Computed values

crystal  symmetry  method  remark  result  measured
orthorhombic Sr₅Nb₅O₁₇  Pnnm, No. 58  HSE06  -  largest atomic magnetic moment 0.12 μB; magnetisation μ0M 0.00 T  -
triclinic V₂Si₄O₁₁  P-1, No. 2  Boltzmann equation in r2SCAN+U  -  relative contribution of phonon coherences to the lattice thermal conductivity at room temperature (BTE, r2SCAN+U) 19.00 %; mean fractional linewidth ⟨Γ/ω⟩ at room temperature from the r2SCAN+U phonon Boltzmann equation 2.60 %  -
In10SnS14  Pm  r²SCAN  -  magnetization M 0.0 μB/atom  -
trigonal MgAs₂O₆  P-31m, No. 162  Boltzmann equation in the hybrid HSE06  -  κC/(κP + κC) at room temperature (phonon BTE, HSE06) 1.61 %; κL,max/κL,min at room temperature (HSE06, BTE) 2.80; lowest principal lattice thermal conductivity (LTC) at room temperature from an HSE06 phonon BTE calculation 8.73 W/mK; mode-averaged phonon linewidth normalized by frequency at room temperature with the HSE06 hybrid functional 0.9 %; HSE06-BTE ⟨κl⟩ at room temperature 19.24 W/mK  -
orthorhombic Ti₃Zn₂Al₂  Cmmm, No. 65  r²SCAN  the magnetic order is undecided  magnetization M 0.0 μB/atom  -
monoclinic Ag₂In₂SeS₃  C2, No. 5  G₀W₀@r2SCAN, with spin-orbit coupling where it matters, averaged at 300 K, over all directions  -  average electron effective mass (G0W0) 0.15 m₀  -
rhombohedral ordered Hg₀.₅Zn₀.₅S  R3m, No. 160  MPB, on r2SCAN with the gap of HSE06  -  smallest distance between the centers of two waveguides for 1550 nm light 1503 nm  -
orthorhombic Sr₃TiO₅  Pmmn, No. 59  r²SCAN  -  magnetization M 0.0 μB/atom  -
LiSn4Se8  F-43m  r²SCAN  -  formation energy -0.5 eV per atom  -
cubic ordered CdSe₀.₈₇₅S₀.₁₂₅  F-43m, No. 216  HSE06  -  formation energy -0.8 eV per atom  -
tetragonal Pd₇ZnP₂  I4/mmm, No. 139  r²SCAN  -  density ρ 9.72 g/cc; decomposition energy ΔEd (compound minus competing phases) 28 meV per atom; cohesive energy per atom 4.19 eV per atom; density of states at the Fermi energy 0.36 per eV per atom  -
monoclinic Na₂NpSe₃  C2/m, No. 12  r2SCAN+rVV10  -  density ρ 5.61 g/cc; decomposition energy ΔEd (compound minus competing phases) -70 meV per atom; cohesive energy per atom 4.11 eV per atom  -
wolframite-type MgWO4  P2/c  perturbation theory (r2SCAN+U)  -  optical dielectric constant (AMSET input) 4.1  -
rhombohedral strontium subnitride  R-3m, No. 166  G₀W₀@r2SCAN  -  G0W0 band narrowing at the Fermi level (r2SCAN starting point) 1 %; G0W0 occupied bandwidth (r2SCAN starting point) 3.34 eV; Z(EF) from r2SCAN-based G0W0 0.60  -
monoclinic CuV₅O₁₂  C2/m, No. 12  r2SCAN+U  -  calculated band gap 0.4 eV  -
ZnNi2O3(O2)  C2/m  r²SCAN  -  visible light transmittance of a film 10 nm thick 64 %; quasi-static Q_LSPR (−ε1/ε2) at 633 nm 0.00; spectral reflectance at 633 nm 25 %; polarised reflectance contrast ΔR at 633 nm 22 points; imaginary part of the interband dielectric function averaged over 800–2500 nm 9.8; average 700–1350 nm optical absorption per particle volume for a small spherical nanoparticle in water 8.8 μm² per μm³  -
orthorhombic CsTlNiF₆  Imma, No. 74  r2SCAN+U  -  cell volume per atom 18 Å3/atom  -
pseudobrookite magnesium dititanate  -  r²SCAN  -  compression modulus 178 GPa  bulk modulus = 167 GPa (single crystal, high-pressure single-crystal X-ray diffraction to 8 GPa)
tetragonal HoFe₄Ge₂  P4₂/mnm, No. 136  r²SCAN  4f moments left out  largest atomic magnetic moment 2.68 μB; magnetisation μ0M 1.09 T; absolute value of the spin polarization at EF 33 %; magnetic energy difference ΔE = E_other − EFM (lowest-energy other order) 40 meV per magnetic atom  -
orthorhombic Ti₃SnN  Cmcm, No. 63  r²SCAN  -  magnetization M 0.0 μB/atom  -
cubic Nb₃Al₃C  Fd-3m, No. 227  G₀W₀@r2SCAN  -  excited-electron lifetime at 2 eV from one-shot GW 8.2 fs; electron IMFP at 2 eV (G0W0) 1.8 nm; electron IMFP at 5 eV (G0W0) 0.4 nm; hot-hole lifetime at 2 eV (G0W0) 6.7 fs; G0W0 hole inelastic mean free path at 2 eV 1.2 nm  -
GeIBr  P-3m1  HSE06  -  assured HSE06 hole DOS effective mass 5.79 m₀; in-plane ⟨mh*⟩ (HSE06) 2.099 m₀  -
monoclinic Ca₄Ag₂O₇  P2₁/c, No. 14  r2SCAN+U  -  cell volume per atom 14 Å3/atom  -
monoclinic LaMo₅O₈  P2₁/c, No. 14  GGA-PBEsol  -  density ρ 7.80 g/cc; decomposition energy ΔEd (compound minus competing phases) -79 meV per atom; density of states at the Fermi energy 0.33 per eV per atom  -